cubic Fr₄ClBr₃ (Pm3̄m); vdW-DF2 (remark: without LO-TO splitting); highest zone-center phonon: 81 cm⁻¹
tetragonal BeZnTe₂ (P4̄m2), -1.6% uniaxial strain along [110]; PBEsol (remark: without LO-TO splitting); highest zone-center phonon: 475 cm⁻¹
A15 Mo₃Ir, +1% uniaxial strain along [111]; PBEsol (remark: without LO-TO splitting); highest zone-center phonon: 283 cm⁻¹
monoclinic Tl₂HSeBr (P2₁/m), +2.4% biaxial strain in the (001) plane; r2SCAN (remark: without LO-TO splitting); highest zone-center phonon: 2346 cm⁻¹
orthorhombic Ga₃PAsSb (C222); PBEsol (remark: without LO-TO splitting); highest zone-center phonon: 335 cm⁻¹
hexagonal AuIn (P6₃/mmc); SevenNet-0 (machine-learned potential) (remark: without LO-TO splitting); highest zone-center phonon: 113 cm⁻¹
hexagonal PtSn, +0.8% biaxial strain in the (11-20) plane; PET-OMAD-S (machine-learned potential) (remark: without LO-TO splitting); highest zone-center phonon: 178 cm⁻¹
orthorhombic TaPt₂ (Immm), +3.6% shear strain between [100] and [010]; HSE06 (remark: without LO-TO splitting); highest zone-center phonon: 175 cm⁻¹
monoclinic Cs₂OsO₂Br₄ (C2/m); HSE06 (remark: without LO-TO splitting); highest zone-center phonon: 1000 cm⁻¹
monoclinic Sr₂In₃Sn (Cm); PBEsol (remark: without LO-TO splitting); highest zone-center phonon: 147 cm⁻¹
orthorhombic In₃P₂Sb (Imm2); PET-MAD-S 1.6 (machine-learned potential) (remark: without LO-TO splitting); highest zone-center phonon: 319 cm⁻¹; vs experiment: In3P2Sb (alloy, F-43m): highest zone-centre phonon 295 cm⁻¹ (film, room-temperature Raman scattering)
LuPd2Sn (Fm-3m), +1.5% shear strain between [001] and [110]; r2SCAN (remark: without LO-TO splitting); highest zone-center phonon: 141 cm⁻¹
monoclinic InGaAl₂P₂Sb₂ (P2), +1.2% biaxial strain in the (001) plane; r2SCAN (remark: without LO-TO splitting); highest zone-center phonon: 370 cm⁻¹
tetragonal V₂PdCu (P4/mmm); MACE-MPA-0 (machine-learned potential) (remark: without LO-TO splitting); highest zone-center phonon: 218 cm⁻¹
tetragonal CaCu₂SiSe₄ (I4̄2m); r2SCAN (remark: without LO-TO splitting); highest zone-center phonon: 411 cm⁻¹
rhombohedral ThNF (R3̄m), +1.5% biaxial strain in the (0001) plane; SevenNet-0 (machine-learned potential) (remark: without LO-TO splitting); highest zone-center phonon: 547 cm⁻¹
WTa2Al (P42/mmc); EAM (force field) (remark: without LO-TO splitting); highest zone-center phonon: 268 cm⁻¹
tetragonal Li₂InGaSe₄ (I4̄); MACE-MPA-0 (machine-learned potential) (remark: without LO-TO splitting); highest zone-center phonon: 343 cm⁻¹
SiO2 (P6322); N12 (remark: without LO-TO splitting); highest zone-center phonon: 1257 cm⁻¹; vs experiment: SiO2 (P42/mnm): highest zone-centre phonon 966.2 cm⁻¹ (Raman)
InAl5N6 (P31m); PBEsol (remark: without LO-TO splitting); highest zone-center phonon: 751 cm⁻¹
tetragonal Ba₅Au₂O₈ (I4/mmm); r2SCAN (remark: without LO-TO splitting); highest zone-center phonon: 558 cm⁻¹
hexagonal Hf₂VC (P6₃/mmc); PBEsol (remark: without LO-TO splitting); highest zone-center phonon: 567 cm⁻¹
rhombohedral NbMoCN (R3m), at 5 GPa; PBEsol (remark: without LO-TO splitting); highest zone-center phonon: 728 cm⁻¹
tetragonal RbIF (I4/mmm); r2SCAN (remark: without LO-TO splitting); highest zone-center phonon: 262 cm⁻¹
ZrIn2Ga (I4/mmm), at 1 GPa; PBEsol (remark: without LO-TO splitting); highest zone-center phonon: 195 cm⁻¹
tetragonal LaPdZnGe₂ (I4̄m2), +2% biaxial strain in the (110) plane, other dimensions held; PET-MAD-S 1.6 (machine-learned potential) (remark: without LO-TO splitting); highest zone-center phonon: 194 cm⁻¹
tetragonal AgNaCdSiS₄ (I4̄), on the lattice of AgCuCdSiS4; Hartree-Fock (remark: doubtful: it relaxed to a cell whose proportions differ from the given one's by over 8%; without LO-TO splitting); highest zone-center phonon: 554 cm⁻¹
trigonal InGa₅As₆ (P31m); PET-OMAD-S (machine-learned potential) (remark: without LO-TO splitting); highest zone-center phonon: 260 cm⁻¹
trigonal Ga₅AlPN₅ (P3m1); PBEsol (remark: without LO-TO splitting); highest zone-center phonon: 722 cm⁻¹
BeAg2SnS4 (I-4); PET-OMat-S (machine-learned potential) (remark: without LO-TO splitting); highest zone-center phonon: 492 cm⁻¹
Cu2O (Pn-3m); SOGGA (remark: without LO-TO splitting); highest zone-center phonon: 660 cm⁻¹; vs experiment: highest zone-centre phonon 605 cm⁻¹ (cuprite, single crystal, infrared reflectance with Kramers-Kronig transformation)
tetragonal SnFCl (P4/nmm); HSE06 (remark: without LO-TO splitting); highest zone-center phonon: 287 cm⁻¹